| crystal | space group | method | result | expt. |
|---|---|---|---|---|
| Na2Li2Ta3NbO12 | R3 | MACE-MPA-0 (machine-learned potential) | C44 55.93 GPa; maximum zone-centre vibrational frequency of the computational cell 910.3 cm^-1; Poisson's ratio (Hill) 0.233; longitudinal sound speed in the polycrystalline material 5.382 km/s; polycrystalline transverse sound velocity 3.175 km/s; Debye temperature from elastic wave velocities 460.4 K | - |
| LaAuGe | P63mc | PBEsol | atomic volume 23 Å3/atom | volume 23.45 Å³/atom (diffraction) |